DFT (PBE) run on monoclinic Sc₅InN₆ (space group P2/m), neutral V_Sc (site 2 of 3), 24-atom supercell finished: calculated widest gap near the Fermi level = 1.141 eV, calculated gap between filled and empty levels = 0.000 eV
vdW-DF-cx run on defect chalcopyrite ZnGa₂Te₄ (space group I4̄), neutral Ga_Zn, 35-atom supercell finished: calculated widest gap near the Fermi level = 0.866 eV, calculated gap between filled and empty levels = 0.000 eV [measured: undoped ZnGa2Te4 (defect chalcopyrite, I-4): band gap = 1.35 eV (298 K)]
DFT-LDA run on rhombohedral ordered In₀.₅Al₀.₅N (space group R3̄m), neutral In_Al, 28-atom supercell finished: calculated widest gap near the Fermi level = 1.761 eV, calculated gap between filled and empty levels = 1.761 eV [measured: In0.5Al0.5N (alloy, wurtzite, P63mc): optical gap = 2.56 eV (film, sputtered on sapphire, degenerate n-type 10^20-10^21 cm-3, Burstein-Moss shifted)]
DFT-LDA run on monoclinic GeSiN₂O (space group Cc), Al_Ge, Al doping level: 16.7% finished: calculated widest gap near the Fermi level = 3.852 eV, calculated gap between filled and empty levels = 0.000 eV
HSE06@PBE run on β-NaS (space group P63/mmc), neutral S vacancy, 32-atom cell finished: calculated widest gap near the Fermi level = 2.474 eV, calculated gap between filled and empty levels = 2.474 eV
HSE06@PBE run on trigonal ordered GaP₀.₅As₀.₅ (space group P3m1), neutral As_P, 36-atom supercell finished: calculated widest gap near the Fermi level = 1.565 eV, calculated gap between filled and empty levels = 1.565 eV [measured: undoped GaP0.5As0.5 (alloy, F-43m): band gap = 2.0 eV (300 K)]
PBE0@PBE run on rutile HfO2 (space group P42/mnm) finished: calculated widest gap near the Fermi level = 6.669 eV, calculated gap between filled and empty levels = 6.669 eV [measured: HfO2 (phase not stated): band gap = 5.9 eV]
hybrid DFT (HSE06) run on double perovskite Sr₂MgWO₆ (space group I4/m), neutral V_Mg, 40-atom supercell finished: calculated widest gap near the Fermi level = 3.755 eV, calculated gap between filled and empty levels = 0.000 eV, net spin moment of the cell = 2 μB, largest spin moment on one atom = 0.318 μB [measured: undoped Sr2MgWO6 (I4/m): optical gap = 3.6 eV (onset of absorption, approximate)]
HSE06@PBE run on orthorhombic Sb₂SSeI₂ (space group Pmn2₁), neutral V_S, 24-atom supercell finished: calculated widest gap near the Fermi level = 1.913 eV, calculated gap between filled and empty levels = 1.913 eV
mBJ run on CuPt-type In₀.₅Ga₀.₅P, neutral V_Ga, 28-atom supercell finished: calculated widest gap near the Fermi level = 1.046 eV, calculated gap between filled and empty levels = 0.000 eV [measured: undoped In0.5Ga0.5P (R3m): band gap = 1.8 eV (spontaneously ordered sample, approximate value)]
DFT-LDA run on alpha-quartz GeO₂ (space group P3₂21) finished: calculated widest gap near the Fermi level = 3.286 eV, calculated gap between filled and empty levels = 3.286 eV [measured: band gap = 6.6 eV (hexagonal, quartz type)]
DFT-LDA run on trigonal SbBN₂ (space group P3̄m1), O_N (next to 3 Sb), substituted fraction x = 1/16 (remark: doubtful) finished: calculated widest gap near the Fermi level = 0.252 eV
HSE06@PBE run on GaB2Al3N6 (space group P31m), neutral B vacancy, 36-atom cell finished: calculated widest gap near the Fermi level = 2.675 eV, calculated gap between filled and empty levels = 1.303 eV, net spin moment of the cell = 3 μB, largest spin moment on one atom = 0.238 μB
HSE06@PBE run on monoclinic ordered LiInSe₀.₅S₁.₅ (space group C2), neutral V_Se, 48-atom supercell finished: calculated widest gap near the Fermi level = 2.970 eV, calculated gap between filled and empty levels = 2.970 eV
DFT (PBE) run on monoclinic ordered Ge₀.₅Si₀.₅O₂ (space group P2₁/c) finished: calculated widest gap near the Fermi level = 2.651 eV, calculated gap between filled and empty levels = 2.651 eV
DFT (PBE) run on Hf3ZrO8 (space group I-42m), Si substituting for Hf (site 2 of 2), 1 in 12 finished: calculated widest gap near the Fermi level = 4.082 eV, calculated gap between filled and empty levels = 4.082 eV
r²SCAN+rVV10 run on trigonal HfSSe (space group P3̄m1) finished: calculated widest gap near the Fermi level = 0.638 eV, calculated gap between filled and empty levels = 0.638 eV
PBEsol+D3(BJ) run on trigonal ordered Cd₀.₅Zn₀.₅O (space group P3m1), neutral V_O (next to 1 Cd and 3 Zn), 36-atom supercell finished: calculated widest gap near the Fermi level = 0.617 eV, calculated gap between filled and empty levels = 0.617 eV
DFT (PBEsol) run on rock-salt ZnO, neutral V_O, 32-atom supercell finished: calculated widest gap near the Fermi level = 1.300 eV, calculated gap between filled and empty levels = 1.300 eV [measured: undoped ZnO (phase not stated): band gap = 3.37 eV (direct, bulk, approximate)]
BLYP run on AgLiTa2O6 (space group R3), Mg substituting for Li, 1 in 4 finished: calculated widest gap near the Fermi level = 2.146 eV, calculated gap between filled and empty levels = 0.000 eV
hybrid DFT (HSE06) run on CoAl₂O₄ spinel (remark: doubtful) finished: calculated widest gap near the Fermi level = 5.118 eV [measured: CoAl2O4 (Fd-3m): band gap = 3.9 eV (powder, nanostructure, diffuse reflectance)]
optB88-vdW run on tetragonal ordered W₀.₅Mo₀.₅O₃ (space group P4mm), neutral V_Mo, 32-atom supercell finished: calculated widest gap near the Fermi level = 0.637 eV, calculated gap between filled and empty levels = 0.000 eV
PBEsol0 run on trigonal MgZn₂O₃ (space group P3m1) finished: calculated widest gap near the Fermi level = 3.689 eV, calculated gap between filled and empty levels = 3.689 eV [measured: MgZn2O3 (alloy, P63mc): band gap = 3.99 eV (film, optical transmission)]
DFT (PBE) run on tetragonal ordered TiPtSi₀.₅Ge₀.₅ (space group P4̄m2), Ir_Pt, substituted fraction x = 1/8 (remark: doubtful: the moment doesn't fit the electron count, so bands are partly filled on this k-mesh) finished: calculated widest gap near the Fermi level = 0.839 eV, calculated gap between filled and empty levels = 0.000 eV
hybrid DFT (HSE06) run on Li4AgCl5 (space group I4/mmm), Se substituting for Cl (next to 1 Ag and 5 Li), 10% Se (remark: doubtful) finished: calculated widest gap near the Fermi level = 2.850 eV
hybrid DFT (HSE06) run on trigonal Mg₂ZnS₃ (space group P3̄m1), Au_Zn, substituted fraction x = 1/4 (remark: doubtful: a missing or small moment may come from starting with too little spin, or none) finished: calculated widest gap near the Fermi level = 0.697 eV, calculated gap between filled and empty levels = 0.000 eV, net spin moment of the cell = 0.000 μB, largest spin moment on one atom = 0.000 μB
DFT (PBEsol) run on SnGe4STe4 (space group Cm), neutral Te vacancy (site 1 of 4), 30-atom cell (remark: doubtful) finished: calculated widest gap near the Fermi level = 0.387 eV
HSE06+D3(BJ)-ATM run on wurtzite AlN (space group P63mc), Ge substituting for N, under +2.4% of biaxial strain in the (0001) plane, 1 in 24 finished: calculated widest gap near the Fermi level = 1.937 eV, calculated gap between filled and empty levels = 1.176 eV, net spin moment of the cell = 1 μB, largest spin moment on one atom = 0.169 μB [measured: undoped AlN (P63mc): band gap = 6.1 eV]
DFT (PBEsol) run on Cs2SiAs2 (space group Ibam), neutral As-on-Si antisite, 30-atom cell finished: calculated widest gap near the Fermi level = 0.486 eV, calculated gap between filled and empty levels = 0.042 eV
DFT (PBEsol) run on rock-salt GaN (space group Fm-3m), neutral O interstitial, 32-atom cell finished: calculated widest gap near the Fermi level = 0.628 eV, calculated gap between filled and empty levels = 0.628 eV [measured: undoped GaN (hexagonal): band gap = 3.4 eV (298 K, direct, approximate)]
hybrid DFT (HSE06) run on orthorhombic ordered Sn₀.₂₅Si₀.₇₅O₂ (space group Immm), neutral V_Si (6-fold site), 36-atom supercell finished: calculated widest gap near the Fermi level = 3.222 eV, calculated gap between filled and empty levels = 0.000 eV, net spin moment of the cell = 4 μB, largest spin moment on one atom = 0.576 μB
HSE06@PBE run on monoclinic ordered Ga₀.₆Al₀.₄P (space group Cm) finished: calculated widest gap near the Fermi level = 2.194 eV, calculated gap between filled and empty levels = 2.194 eV